Simulation summary

Crystal, Symmetry, System, lab value, Functional, Remark, Result
NiAgIn4, P4/mmm, -, -, HSE12s+SOC, -, density of electronic states g(E) within roughly 0.2 eV on either side of the Fermi level 0.293 states/eV per atom
Mo3V, Cmcm, -, -, vdW-DF-C09, -, density of electronic states g(E) within roughly 0.2 eV on either side of the Fermi level 0.561 states/eV per atom
Co2CrSe4, P-42m, -, -, rVV10+SOC, -, density of electronic states g(E) within roughly 0.2 eV on either side of the Fermi level 0.793 states/eV per atom; largest local magnetic moment (spin contribution) 0.867 Bohr magnetons; max. abs. orbital moment on a single atom 0.050 Bohr magnetons
Ca3AlO, Pm-3m, +1% axial strain along [110] at fixed cross-section, -, SOGGA, -, density of electronic states g(E) within roughly 0.2 eV on either side of the Fermi level 0.698 states/eV per atom; E_strained − E_unstrained 0.620 meV/atom; uniaxial stress (tension positive) 1.083 GPa
MgSrCu2, P63/mmc, -, -, AM05+SOC, -, density of electronic states g(E) within roughly 0.2 eV on either side of the Fermi level 0.473 states/eV per atom
Cu4SSeTe2, P3m1, +2% (10-10) biaxial strain, -, r2SCAN+rVV10+SOC, -, density of electronic states g(E) within roughly 0.2 eV on either side of the Fermi level 0.725 states/eV per atom
MoAl, Fd-3m, -, -, HSEsol, -, density of electronic states g(E) within roughly 0.2 eV on either side of the Fermi level 0.173 states/eV per atom
NiAs-type NbS, P63/mmc, -, -, hybrid DFT (HSE06), -, density of electronic states g(E) within roughly 0.2 eV on either side of the Fermi level 0.520 states/eV per atom; ⟨v_F⟩ 6.741 10⁵ m/s
InGa3BBi5, R3m, in the InGa3BSb5 lattice, -, hybrid DFT (HSE06), -, density of electronic states g(E) within roughly 0.2 eV on either side of the Fermi level 0.066 states/eV per atom
Ti2S2SeTe, P3m1, -, -, rev-vdW-DF2, -, density of electronic states g(E) within roughly 0.2 eV on either side of the Fermi level 0.398 states/eV per atom
Au2AgAl, Immm, -, -, hybrid DFT (HSE06), -, density of electronic states g(E) within roughly 0.2 eV on either side of the Fermi level 0.229 states/eV per atom; ⟨v_F⟩ 12.30 10⁵ m/s
TiVN, P4/mmm, -, -, hybrid DFT (HSE06), -, density of electronic states g(E) within roughly 0.2 eV on either side of the Fermi level 0.525 states/eV per atom; ⟨v_F⟩ 4.131 10⁵ m/s
Hf4RhZn, P4/mmm, +3% (001) biaxial strain, -, WC, -, density of electronic states g(E) within roughly 0.2 eV on either side of the Fermi level 0.642 states/eV per atom
NiRhAl2, Fm-3m, -, -, HSE12s, -, density of electronic states g(E) within roughly 0.2 eV on either side of the Fermi level 0.444 states/eV per atom; ⟨v_F⟩ 6.675 10⁵ m/s; elastic stiffness c11 163.1 GPa; elastic stiffness c12 208.9 GPa; elastic stiffness c44 111.9 GPa
fct FePt, -, in the RuPt lattice, "FePt (P4/mmm): ordered moment = 2.8 μB (for Fe, by neutron diffraction, on a bulk sample)", vdW-DF-cx, -, density of electronic states g(E) within roughly 0.2 eV on either side of the Fermi level 0.662 states/eV per atom; ⟨v_F⟩ 5.037 10⁵ m/s; electron spin polarization in an energy window around E_F -42.71 %; largest local magnetic moment (spin contribution) 2.942 Bohr magnetons
Na2HgBi, Cmcm, in the Na2AuBi lattice, -, HISS, doubtful, density of electronic states g(E) within roughly 0.2 eV on either side of the Fermi level 0.332 states/eV per atom